First-principles data

With hybrid DFT (HSE06), we obtain for WCo4Al (F-43m) (remark: doubtful) a net spin moment of 0.97 μ_B/atom.
Calculations on monoclinic Fe5Co2Ni5 (C2/m) with HSEsol yield a net spin moment of 1.88 μ_B/atom.
Calculations on TaZrTi2O8 (P422) with DFT (r2SCAN) yield a net spin moment of 0.08 μ_B/atom.
With DFT (PBEsol), we obtain for cubic TiCu3 (Pm-3m) a net spin moment of 0.26 μ_B/atom.
Calculations on orthorhombic MnPt3Co2 (Pmm2) with DFT (r2SCAN) yield a net spin moment of 1.51 μ_B/atom.
With AM05, we obtain for VCd3 (Pm-3m) (-1.5% uniaxial strain along [110], other dimensions held) (remark: not the ground state; doubtful: the run may have ended in a false, metastable or unconverged electronic or spin state) a net spin moment of 0.47 μ_B/atom.
With DFT (r2SCAN), we obtain for cubic CoNi3Se4 (P-43m) a net spin moment of 0.18 μ_B/atom.
With DFT (PBEsol), we obtain for CoAgCu3 (R3m) (-3% biaxial strain in the (0001) plane) a net spin moment of 0.29 μ_B/atom.
With DFT (PBEsol), we obtain for C15 ZrFe2 (Fd-3m) (-1% biaxial strain in the (001) plane) a net spin moment of 0.95 μ_B/atom. Experiment gives unstrained ZrFe2 (MgCu2 type, Fd-3m) a saturation moment per atom of 1.03 μB.
With DFT (r2SCAN), we obtain for antifluorite potassium hexachlororhenate(IV) (+3% strain along [001], no Poisson relaxation) (remark: not the ground state) a net spin moment of 0.33 μ_B/atom.
Calculations on monoclinic CsCrSb2S7 (C2) (spin spiral with a rotation angle of 120°) with DFT (LDA) yield a net spin moment of 0.00 μ_B/atom.
With DFT (PBEsol), we obtain for orthorhombic Ti2Fe7 (Fmmm) a net spin moment of 1.11 μ_B/atom.
With hybrid DFT (HSE06), we obtain for tetragonal Sc2CoSn (P4/mmm) (remark: doubtful) a net spin moment of 0.25 μ_B/atom.
Calculations on monoclinic FeCoPdNi (P2/m) with DFT (PBEsol) yield a net spin moment of 1.39 μ_B/atom. Experimentally, Fe0.25Co0.25Ni0.25Pd0.25 (alloy, Fm-3m) has a saturation moment per atom of 1.458 μB (50 K, isothermal magnetization curve).
With DFT (LDA), we obtain for trigonal CoPtNi (P3m1) a net spin moment of 0.89 μ_B/atom.
Calculations on tetragonal BaSrMnZn2As2O2 (I4mm) with MS-PBEl yield a net spin moment of 0.54 μ_B/atom.
Calculations on AgFe2SbTe4 (I-42m) with DFT (PBEsol) (remark: not the ground state) yield a net spin moment of 0.71 μ_B/atom.
Calculations on rhombohedral CdFe3O4 (R-3m) with HISS yield a net spin moment of 0.00 μ_B/atom.
With WC, we obtain for orthorhombic MnPd7 (Cmmm) a net spin moment of 0.58 μ_B/atom.
With DFT (LDA), we obtain for monoclinic Pt2NiAgCo8 (P2/m) a net spin moment of 1.19 μ_B/atom.
With hybrid DFT (HSE06), we obtain for Ba2MnIn2O6 (R-3m) a net spin moment of 0.27 μ_B/atom.
With rSCAN, we obtain for Sr2HfRuO6 (C2/m) (at 10 GPa) a net spin moment of 0.20 μ_B/atom.
With DFT (r2SCAN), we obtain for triclinic AgNi3In (P-1) a net spin moment of 0.20 μ_B/atom.
Calculations on cubic strontium ferrate(IV) (+1% biaxial strain parallel to (001)) with DFT (r2SCAN) yield a net spin moment of 0.79 μ_B/atom. As measured, unstrained SrFeO3 (Pm-3m) has a saturation moment per atom of 0.7 μB (in a saturating field, 4 K, pulsed-field magnetization along [111]).